Calculated properties

* PtLi7 in Fm-3m, on the lattice of PtAg7: r2SCAN meta-GGA mean nearest-neighbour distance 2.882 Å, mean distance d_avg of the 12 nearest atoms from the Li site 2.882 Å
* bismuth tungstate in Aea2, orthorhombic, -4.5% biaxial strain in the (001) plane: HSE06 hybrid DFT cell volume per atom 13.1 Å3/atom; vs lab value: unstrained Bi2WO6 (Pca21): volume 13.53 Å³/atom (296 K, diffraction)
* Sb₄SSeTe₄ in Cm, monoclinic: r2SCAN+D3(BJ) E_form -0.16 eV atom⁻¹
* carbon tetrafluoride in Fdd2, orthorhombic: PBE0 calculated electronic band gap 12.46 eV
* Mn3AsCl2Br in Pm, -0.5% biaxial strain in the (010) plane: SevenNet-0 (machine-learned potential) cell volume per atom 28.3 Å3/atom
* CaSr₃Pd in I4mm, tetragonal, on the lattice of BaSr3Pd: HSE06 hybrid DFT calculated electronic band gap 0.00 eV
* Zr4AlIn in Cm: PET-OMat-S (machine-learned potential) E_form -0.31 eV atom⁻¹
* LuNiGa5 in P4/mmm: r2SCAN meta-GGA (remark: without LO-TO splitting) highest phonon wavenumber at q = 0 (without LO–TO splitting) 243 1/cm
* rubidium uranate in I4/mmm, tetragonal: r2SCAN meta-GGA lowest zone-center optical phonon frequency (negative if imaginary) 78.35 1/cm, average electronic part of the relative permittivity 3.616, n_avg (long-wavelength limit, mean over directions) 1.902, Δn (n_e − n_o) -0.236
* Ru₂In₃Pb in Fmmm, orthorhombic: DFT-LDA DOS near E_F (about ±0.4 eV) 0.604 states/eV per atom
* CaRh₃Ge₂ in P6/mmm, hexagonal, -3% uniaxial strain along [0001], other dimensions held: HSE06 hybrid DFT calculated electronic band gap 0.00 eV
* ErPS₄ in I4₁/amd, tetragonal: HSE06 hybrid DFT largest on-site spin moment 2.995 Bohr magnetons
* Au₆PNbS₈ in P4̄m2, tetragonal: HSE06 hybrid DFT calculated direct band gap 1.367 eV
* Pd₁₂AuIn₃ in P4/mmm, tetragonal: GGA-PBEsol cell volume per atom 15.5 Å3/atom
* C₄S₆ in P2₁/c, monoclinic: r2SCAN+D4 cell volume per atom 18.9 Å3/atom
* Co3Ru2Cu2 in C2/m: HSE06 hybrid DFT DOS near E_F (about ±0.2 eV) 0.407 states/eV per atom, spin polarisation near the Fermi level 4.46 %, largest on-site spin moment 2.138 Bohr magnetons